Task: estimate the DFT (PBEsol) result for LiAgCSe3 (Cc).
Answer: computed band gap Eg 0.76 eV

Task: estimate the rev-vdW-DF2 result for WMoS₂Te₂ (P6̄m2) (-0.8% biaxial strain parallel to (101̄0)).
Answer: computed band gap Eg 0.00 eV

When AgIn2 (C16, I4/mcm) is measured, the band gap is 0 eV (a metal, no gap).
Q: What does revPBE give for AgIn₂ (R3m)?
A: The computed band gap Eg is 0.00 eV.

Q: What does DFT (r2SCAN) give for LaMgGe (I4₁md) (constrained to the LaAlGe lattice)?
A: The computed band gap Eg is 0.00 eV.

When SrTiO3 (Pm-3m) is measured, the band gap is 3.2 eV (powder, photoelectrochemical photocurrent spectrum).
Task: estimate the GW (G₀W₀@PBE) result for strontium titanium oxide (P4mm).
Answer: computed band gap Eg 3.40 eV

Task: estimate the PBE+D3(BJ) result for PdPtTe2 (C2/m).
Answer: computed band gap Eg 0.00 eV

Task: estimate the rVV10 result for Ge₅C₇ (P3m1) (at 4 GPa).
Answer: computed band gap Eg 0.00 eV

Q: What does DFT (PBEsol) give for SnSiO₄ (P2)?
A: The computed band gap Eg is 2.20 eV.